DFT results

Compound  Space group  Functional  Result  measured
HfIrBe  Pnma  DFT (r2SCAN)  net magnetic moment μ 0.00 μB/atom  -
NaPF6  F-43m  PBE0  calculated Eg 10.58 eV  -
FeSc2AlO6  P-6m2  r2SCAN+U  net magnetic moment μ 0.00 μB/atom  -
VFe  Cmmm  DFT (r2SCAN)  ΔEf -0.03 eV/atom  -
TlCr2Te4  Fd-3m  DFT (r2SCAN)  calculated Eg 0.00 eV  -
fluorite-type MnF2  -  HSE06+D3  V/N 11.3 Å³/atom  MnF2 (P42/mnm): volume = 13.10 Å³/atom (diffraction)
RbCuF4  I4/mcm  DFT (r2SCAN)  V/N 17.0 Å³/atom  -
Ti4CoNi5Sn4  I-42m  DFT-PBEsol  net magnetic moment μ 0.00 μB/atom  -